Simulation summary

Co3Ir6Ag2Cu (space group Pm) | PBEsol | V/N 13.4 Å³/atom
Ti3HfLa4O14 (space group R-3m) | PW91 | V/N 13.5 Å³/atom
Sr2F3Cl (space group R3m) | PBE | V/N 20.7 Å³/atom
Mo4Nb3 (space group C2/m) | PBEsol | V/N 16.1 Å³/atom
InAg2 (space group R3m) | PBE | V/N 20.3 Å³/atom
Zn3CdS4 (space group P-43m) | PET-OMat-S (machine-learned potential) | V/N 21.6 Å³/atom
ZrO2 (space group P42/nmc) | MACE-MPA-0 (machine-learned potential) | V/N 11.8 Å³/atom [experimental value: volume = 11.16 Å³/atom (diffraction)]
RbKCs2S6 (space group Cm) | PBEsol | V/N 30.3 Å³/atom
TiSi3O8 (space group P3m1) | PBEsol | V/N 18.8 Å³/atom
ScYSi2O7 (space group C2) | MACE-MPA-0 (machine-learned potential) | V/N 12.5 Å³/atom
NaPH6 (space group R-3m) | PBE | V/N 8.8 Å³/atom
Nb4Hf2B2C3 (space group C2) | PBE | V/N 13.1 Å³/atom